Simulation summary

1. Fe5Al4 (I4/mmm): r2SCAN meta-GGA formation energy -0.2 eV per atom
2. Ge2S3 (C2/m, monoclinic): r2SCAN+rVV10 formation energy -0.3 eV per atom
3. Al2MgGeN4 (Pmn21, orthorhombic): r2SCAN meta-GGA formation energy -1.2 eV per atom
4. HgCs2SbBr6 (Fm-3m, cubic): r2SCAN+rVV10 formation energy -1.2 eV per atom
5. CoTi5Sb2 (I4/mcm, tetragonal): r2SCAN meta-GGA formation energy -0.5 eV per atom
6. WNa2O4 (Fd-3m, cubic): HSE06 hybrid DFT formation energy -2.2 eV per atom; vs measured: formation enthalpy -1545 kJ/mol (reaction calorimetry)
7. NiCoZr2 (Amm2, orthorhombic): r2SCAN meta-GGA formation energy -0.3 eV per atom
8. Ba5YO6 (C2/m): r2SCAN+rVV10 formation energy -2.9 eV per atom
9. V2N (Pnnm, orthorhombic): r2SCAN meta-GGA formation energy -1.1 eV per atom; vs measured: V2N (P-31m): formation enthalpy -0.9138 eV/atom (298 K)
10. TlAu3Li6 (P21/m, monoclinic): r2SCAN meta-GGA formation energy -0.4 eV per atom
11. Ag2InGaTe4 (I-4): HSE06+D3 formation energy -0.3 eV per atom
12. AlLiRb2F6 (Fm-3m, cubic): r2SCAN meta-GGA formation energy -3.4 eV per atom